cubic Ba2LaSbO6 [Fm-3m, #225], on the lattice of Ba2HoSbO6 by DFT (r2SCAN) => lowest optical phonon frequency at Γ (imaginary shown as negative) -139.4 cm-1
rhombohedral Pb5S2Se2Te [R3m, #160], +2% uniaxial strain along [0001], other dimensions held by DFT (PBEsol) => lowest optical phonon frequency at Γ (imaginary shown as negative) 27.72 cm-1
trigonal Hf2ZrTiN4 [P3m1, #156] by DFT (PBEsol) => lowest optical phonon frequency at Γ (imaginary shown as negative) 99.68 cm-1, ρab (phonon-limited, 300 K) 30.13 uOhm cm, phonon resistivity ρph parallel to c at T = 300 K 9.869 uOhm cm, electron-phonon coupling parameter 0.363, electron mean free path (EMFP) at 300 K 8.648 nm
rhombohedral Sc6YGaO12 [R-3, #148] by MACE-MPA-0 (machine-learned potential) => lowest optical phonon frequency at Γ (imaginary shown as negative) 120.3 cm-1
tetragonal Cs2AgBr [P4/mmm, #123] by DFT (r2SCAN) => lowest optical phonon frequency at Γ (imaginary shown as negative) 40.06 cm-1
trigonal HfMn2S6 [P-3m1, #164] by r2SCAN+rVV10 (remark: doubtful) => lowest optical phonon frequency at Γ (imaginary shown as negative) 24.23 cm-1
tetragonal lithium thiogallate [I-42d, #122] by PET-OMat-S (machine-learned potential) => lowest optical phonon frequency at Γ (imaginary shown as negative) 119.2 cm-1
wurtzite indium arsenide, -0.8% uniaxial strain along [0001] by rev-vdW-DF2 => lowest optical phonon frequency at Γ (imaginary shown as negative) 45.50 cm-1
tetragonal KTaAs2 [I-42d, #122], +1.6% biaxial strain in the (001) plane by DFT (r2SCAN) => lowest optical phonon frequency at Γ (imaginary shown as negative) 25.61 cm-1
monoclinic BiGaSe2Te [P21/m, #11], at 3 GPa by rVV10 => lowest optical phonon frequency at Γ (imaginary shown as negative) -50.31 cm-1
rhombohedral RbIn2BiI6 [R3, #146] by DFT (PBEsol) => lowest optical phonon frequency at Γ (imaginary shown as negative) 22.52 cm-1, average electronic part of the relative permittivity 5.796, long-wavelength refractive index n∞ averaged over polarisation directions 2.408
SrBiAsO6 [P312], +2.4% biaxial strain in the (0001) plane, other dimensions held by hybrid DFT (HSE06) => lowest optical phonon frequency at Γ (imaginary shown as negative) 106.6 cm-1
tetragonal MnAlSn [I4mm, #107] by HISS => lowest optical phonon frequency at Γ (imaginary shown as negative) 170.7 cm-1
hexagonal lithium antimonide by DFT (PBEsol) => lowest optical phonon frequency at Γ (imaginary shown as negative) 54.08 cm-1
trigonal ScAl5N6 [P3m1, #156] by DFT (r2SCAN) => lowest optical phonon frequency at Γ (imaginary shown as negative) 87.76 cm-1, average lattice thermal conductivity at 300 K 107.0 W m⁻¹ K⁻¹, 300 K lattice thermal conductivity (LTC) transverse to the c axis 141.3 W m⁻¹ K⁻¹, mean phonon thermal conductivity κph at 300 K, excluding phonon-isotope scattering 107.1 W m⁻¹ K⁻¹
chalcostibite copper antimony disulfide by DFT (PBEsol) => lowest optical phonon frequency at Γ (imaginary shown as negative) 30.82 cm-1, average lattice thermal conductivity at 300 K 3.314 W m⁻¹ K⁻¹, mean phonon thermal conductivity κph at 300 K, excluding phonon-isotope scattering 3.327 W m⁻¹ K⁻¹ [lab value: thermal conductivity = 1.5 W/(m K) (300 K)]
Cu2HgSnSe2Te2 [Fmm2], -0.5% uniaxial strain along [010] by DFT (r2SCAN) => lowest optical phonon frequency at Γ (imaginary shown as negative) 32.11 cm-1
tetragonal MgCd2HgSe4 [I-42m, #121], -1.2% biaxial strain in the (001) plane by DFT (PBEsol) => lowest optical phonon frequency at Γ (imaginary shown as negative) 32.27 cm-1
pyrite-type GeN2 [Pa-3], +1.5% biaxial strain in the (001) plane by DFT (PBEsol) => lowest optical phonon frequency at Γ (imaginary shown as negative) 208.6 cm-1, average electronic part of the relative permittivity 7.724, long-wavelength refractive index n∞ averaged over polarisation directions 2.779
tetragonal TaNi [P4/nmm, #129], +1.5% biaxial strain in the (001) plane by DFT (r2SCAN) => lowest optical phonon frequency at Γ (imaginary shown as negative) 139.6 cm-1
In2SbS [P4/mmm] by DFT (PBEsol) => lowest optical phonon frequency at Γ (imaginary shown as negative) -57.03 cm-1
Hg4STe3 [R3m] by Stillinger-Weber (force field) => lowest optical phonon frequency at Γ (imaginary shown as negative) 26.81 cm-1
tetragonal TaRh2Zn [I4/mmm, #139] by DFT (r2SCAN) => lowest optical phonon frequency at Γ (imaginary shown as negative) 133.5 cm-1
RuNi4 [R-3m] by DFT (PBEsol) => lowest optical phonon frequency at Γ (imaginary shown as negative) 85.99 cm-1
AuZn [P-6m2], on the lattice of AuAl by DFT (PBEsol) => lowest optical phonon frequency at Γ (imaginary shown as negative) 138.8 cm-1
Zr2Ti2PbSb [I4mm] by PET-OMAD-S (machine-learned potential) => lowest optical phonon frequency at Γ (imaginary shown as negative) 73.00 cm-1
fluorite-type AuIn2, -0.8% uniaxial strain along [111] by PBEsol+SOC => lowest optical phonon frequency at Γ (imaginary shown as negative) 119.1 cm-1
trigonal CaNi2AgZn2 [P-3m1, #164] by DFT-LDA => lowest optical phonon frequency at Γ (imaginary shown as negative) 88.91 cm-1
Ac2SH4 [R-3m] by PET-OMat-S+D3(BJ) (machine-learned potential) => lowest optical phonon frequency at Γ (imaginary shown as negative) 67.74 cm-1
trigonal Mg2Al2S3Te2 [P-3m1, #164], -0.8% biaxial strain in the (0001) plane by MACE-MPA-0+D3(BJ) (machine-learned potential) => lowest optical phonon frequency at Γ (imaginary shown as negative) 31.66 cm-1
rhombohedral Mg2CdZn2Se5 [R3m, #160], +1% biaxial strain in the (0001) plane by DFT (r2SCAN) => lowest optical phonon frequency at Γ (imaginary shown as negative) 32.16 cm-1, average electronic part of the relative permittivity 5.506, long-wavelength refractive index n∞ averaged over polarisation directions 2.346
KTaO3 [Pm-3m], -1.2% uniaxial strain along [001] by DFT (r2SCAN) (remark: doubtful: two programs disagree under PBEsol) => lowest optical phonon frequency at Γ (imaginary shown as negative) -76.79 cm-1